First-principles data

BaSrZr2O6 (Amm2), +2.4% biaxial strain in the (100) plane
functional: DFT-PBE
atomic volume: 15.4 Å³ per atom

orthorhombic PtGe
functional: DFT-PBE
atomic volume: 17.1 Å³ per atom
lab value: volume 16.14 Å³/atom (diffraction)

Al2B2N3As (Pmm2)
functional: PBE+D3
atomic volume: 14.0 Å³ per atom

Pt4GeSi3 (#36), -0.5% biaxial strain in the (001) plane
functional: DFT-PBE
atomic volume: 15.7 Å³ per atom

V2AlO4 (#74)
functional: DFT-PBEsol
atomic volume: 10.1 Å³ per atom
lab value: V2AlO4 (Fd-3m): volume 9.82 Å³/atom (diffraction)

GeBiSb3S7 (P3m1)
functional: DFT (LDA)
atomic volume: 22.6 Å³ per atom

ZrTiWSi6 (P2), +1.5% biaxial strain in the (001) plane
functional: PET-OMAD-S (machine-learned potential)
atomic volume: 14.7 Å³ per atom

ZnTe
functional: MS2
atomic volume: 27.9 Å³ per atom
lab value: volume 28.08 Å³/atom (diffraction)

InAlN2 (#156)
functional: PBE+D3(BJ)
atomic volume: 13.0 Å³ per atom

NbMo3S3Se2Te3 (#6), +0.75% uniaxial strain along [100]
functional: PBE+D3(BJ)
atomic volume: 20.8 Å³ per atom

AuCu3-type LaSn3
functional: rev-vdW-DF2
atomic volume: 28.9 Å³ per atom
lab value: volume 27.34 Å³/atom (diffraction)

GaP
functional: revTPSS
atomic volume: 20.2 Å³ per atom
lab value: volume 20.24 Å³/atom (diffraction)

MoRu (P-6m2)
functional: MACE-MPA-0 (machine-learned potential)
atomic volume: 14.9 Å³ per atom

ZnSnGe2O7 (C2)
functional: MACE-MPA-0 (machine-learned potential)
atomic volume: 12.7 Å³ per atom

Eu3Rh9Pb3Ge2 (#189)
functional: PBE+U
atomic volume: 18.9 Å³ per atom

InGaAl2P4 (#160), -1.5% uniaxial strain along [0001]
functional: DFT-PBEsol
atomic volume: 21.4 Å³ per atom